Computed values

Compound	Symmetry	System	experiment	Theory	Remark	Result
ordered In0.5Al0.5Sb	R3m	-3% axial strain along [0001] at fixed cross-section	-	GGA-PBE	-	electron effective mass m* 0.04 mₑ
α-V2O5	Pmmn	-1.2% biaxial strain in the (001) plane	unstrained V2O5 (Pmmn): volume 12.91 Å³/atom (diffraction)	GGA-PBEsol	-	atomic volume 13 Å^3/atom
ordered Ga0.5Al0.5As0.5Sb0.5	R3m	uniaxially strained by -2% along [0001]	-	PET-OMat-S (machine-learned potential)	-	energy difference ΔE with respect to the unstrained lattice 3.353 meV/atom; uniaxial stress σ (positive in tension) -2.040 GPa
Nb3IrSi4	Pm	-	-	PET-OMat-S (machine-learned potential)	-	G_VRH 56.72 GPa; isotropic Young's modulus in the Voigt–Reuss–Hill (VRH) scheme 154.5 GPa; Poisson's ratio (Voigt–Reuss–Hill average) 0.362; polycrystalline longitudinal sound velocity 5.737 km/s; transverse wave speed cT in a polycrystalline solid 2.668 km/s; ΘD (elastic) 361.2 K
α-AlAsO4	-	uniaxially strained by -1.6% along [0001]	-	HSE06@PBE	-	calculated direct band gap 5.759 eV
rhombohedral GaLaO3	R-3c	under biaxial strain of +1.5% in the (0001) plane, other dimensions fixed	-	GGA-PBEsol	-	electron effective mass m* 0.48 mₑ
h-BN	P6_3/mmc	biaxial ε∥ = -3%, (0001) plane	unstrained BN (hexagonal layered, P63/mmc): band gap 6.08 eV (two-photon excitation spectroscopy)	GW (G0W0@PBE)	-	calculated bandgap energy 5.4 eV
Sc2GeSiO7	Cm	-	-	SevenNet-l3i5 (machine-learned potential)	-	G_VRH 59.59 GPa; isotropic Young's modulus in the Voigt–Reuss–Hill (VRH) scheme 157.5 GPa; Poisson's ratio (Voigt–Reuss–Hill average) 0.322; polycrystalline longitudinal sound velocity 7.819 km/s; transverse wave speed cT in a polycrystalline solid 4.010 km/s; ΘD (elastic) 578.8 K
Gd10Os3Ru3Zn4	R3	-	-	PBE+U	-	lattice constant a 13.70 Å; cell length c 8.421 Å
ordered Al0.75In0.25P	P-43m	biaxial ε∥ = +1%, (001) plane	-	GFN1-xTB (tight binding)	without LO-TO splitting	top zone-centre optical mode 355 1/cm
ordered Sc0.5In0.25Al0.25N	Cmmm	uniaxially strained by -2% along [100]	-	GGA-PBE	-	hole conductivity effective mass (directional harmonic mean) 0.302 mₑ; energy difference ΔE with respect to the unstrained lattice 5.231 meV/atom; uniaxial stress σ (positive in tension) -7.449 GPa
BiIMo	P-6m2	-	-	r²SCAN	-	average DOS within approximately ±0.2 eV of the Fermi level 1.103 states/eV per atom
ordered InP0.6Sb0.4	Cm	biaxial ε∥ = +1.2%, (001) plane	-	GGA-PBE	-	calculated bandgap energy 0.0 eV
O8P2Pb2Sr	R-3m	-	-	GGA-PBEsol	-	E_form -2.3 eV atom⁻¹
Li2O6TeZr	R3	biaxial ε∥ = -1.6%, (0001) plane	unstrained Li2O6TeZr (R3): band gap 4.08 eV	PBE0	-	calculated bandgap energy 5.4 eV
BiP2RbSe6	P2_1	-	-	GGA-PBE	-	density 4.515 g/cm³; ⟨dNN⟩ 2.404 Å; lattice constant a 7.132 Å; b 7.835 Å; cell length c 10.95 Å; conventional unit-cell parameter β 93.86 deg
ordered SrHf0.5Ti0.5O3	P4/m	-	-	GGA-PBE	doubtful: it includes the strain energy of another functional's geometry	E_form -3.2 eV atom⁻¹
AlBP2	-	sheet	-	PBE+D3(BJ)	-	calculated bandgap energy 1.7 eV
beta-N4Si3	P6_3/m	-	volume 10.39 Å³/atom (150 K, diffraction)	non-SCC DFTB (tight binding)	-	atomic volume 10 Å^3/atom
Al5Co2MnNiPt	Pm	-	-	GGA-PBEsol	-	atomic volume 12 Å^3/atom
Li2AuSn	F-43m	+1.2% biaxial strain in the (111) plane	-	GGA-PBEsol	-	average DOS within approximately ±0.2 eV of the Fermi level 0.255 states/eV per atom; mean Fermi speed 10.43 10⁵ m/s; energy difference ΔE with respect to the unstrained lattice 1.993 meV/atom; ⟨σ∥⟩ (tension positive) 1.798 GPa
FeGa4La2Ni	Amm2	-	-	PET-OMat-S (machine-learned potential)	without LO-TO splitting	top zone-centre optical mode 255 1/cm
Bi2MgZr	R-3m	uniaxially strained by +0.5% along [0001]	-	GGA-PBEsol	-	average strain perpendicular to the loading direction -0.201 %
GeHfSiV	Pmm2	biaxial ε∥ = +1.2%, (001) plane	-	GGA-PBEsol	-	average DOS within approximately ±0.2 eV of the Fermi level 0.594 states/eV per atom; energy difference ΔE with respect to the unstrained lattice 2.276 meV/atom; ⟨σ∥⟩ (tension positive) 2.408 GPa